Computed values

| formula | space group | case | theory | remark | computed VBM–CBM gap [eV] | observed |
|---|---|---|---|---|---|---|
| ilmenite LiNbO3 | - | - | DD-r²SCANH | - | 6.50 | LiNbO3 (R3c): optical gap 3.8 eV (optical absorption) |
| Cs2TiF6 | Fm-3m, No. 225 | - | B3PW91 | - | 7.51 | - |
| MgGaAlSeS2Te | P1, No. 1 | biaxially strained by +0.8% in the (001) plane | r²SCAN | - | 2.55 | - |
| BaMg | Pm-3m, No. 221 | - | HSE | - | 0.00 | - |
| HfCd | P4/nmm, No. 129 | at the lattice parameters of HfAg | GGA-PBEsol | - | 0.00 | - |
| Li3MoO3F3 | R3 | +2% biaxial strain in the (0001) plane, other dimensions held | r²SCAN | - | 4.43 | - |
| SnGe2Te3 | Cm, No. 8 | - | HSE12 | - | 0.58 | - |
| BaTa2O6 | P4/mmm | - | LC-ωPBE | - | 9.04 | BaTa2O6 (orthorhombic): band gap 4.1 eV |
| LiAuH2 | R-3m, No. 166 | uniaxial [11-20] strain of -3%, laterally clamped | r²SCAN | - | 0.36 | - |
| Ti4LiAg | P4/mmm, No. 123 | - | HISS | - | 0.00 | - |
| RbLi2TeF | P4/mmm, No. 123 | - | DD-r²SCANH | - | 3.13 | - |
| Mg4SeTe3 | R3m, No. 160 | biaxially strained by -1.6% in the (0001) plane | optB88-vdW | - | 1.92 | - |
| Hg4Ag3 | I4/mmm, No. 139 | - | vdW-DF3-opt2 | - | 0.00 | - |
| K5AuCl4 | C2/m, No. 12 | - | DD-PBE0 | - | 5.49 | - |
| SbNbO4 | Cmc21 | +1.6% biaxial strain in the (001) plane | r²SCAN | - | 2.43 | unstrained SbNbO4 (Pna21): band gap 3.1 eV (powder) |
| AlSiCN | P3m1, No. 156 | biaxially strained by -2.4% in the (0001) plane | GLLB-SC | - | 5.15 | - |
| Sr2SnO4 | Cmce, No. 64 | biaxially strained by -1% in the (100) plane | mBEEF | - | 3.68 | unstrained Sr2SnO4 (Cmce): optical gap 4.6 eV (roughly, at an unstated temperature, by optical absorption) |
| Cs2AgTlCl2F4 | I4/mmm, No. 139 | - | GW (G0W0 from HSE06) | - | 3.38 | - |
| ZrSeTe | C2/m, No. 12 | uniaxial strain ε = -1.6% along [100] | HSE | doubtful | 0.21 | - |
| Nb2Pd3 | Immm, No. 71 | uniaxial [010] strain of +3%, laterally clamped | WC | - | 0.00 | - |
| AgAlO2 | P63/mmc, No. 194 | uniaxial strain ε = +0.75% along [1-100] | HSE | - | 2.88 | unstrained AgAlO2 (orthorhombic β, Pna21): band gap 2.95 eV |
| TiVRu2Si4 | P4/mmm, No. 123 | - | HSE | - | 0.00 | - |
| GeSi2 | Imma, No. 74 | uniaxial strain ε = -1% along [010] | r²SCAN | - | 0.59 | - |
| ZrTiPt2Si2 | P-4m2, No. 115 | - | HSE | - | 1.64 | - |
| ScPdGa | P-6m2 | - | DFT-LDA | - | 0.00 | - |
| Li2TlGaTe4 | I-4, No. 82 | uniaxial [001] strain of +2%, laterally clamped | HSE | - | 1.68 | - |
| Cu2Ga2SeSTe2 | C2, No. 5 | - | DFT-LDA | - | 0.35 | - |
| ScTaO4 | P21/c, No. 14 | - | HSE | - | 4.14 | - |
| NaAgCl2 | P-4m2 | - | B3PW91 | - | 4.28 | - |
| Mg4Si3GeN8 | P1, No. 1 | - | GGA-PBEsol | - | 3.66 | - |
| Ba4Zn5Bi | C2/m | - | HSE | - | 0.00 | - |
| Cd2BiSbO6 | R-3 | on the lattice of Zn2BiSbO6 | HSE | - | 3.19 | - |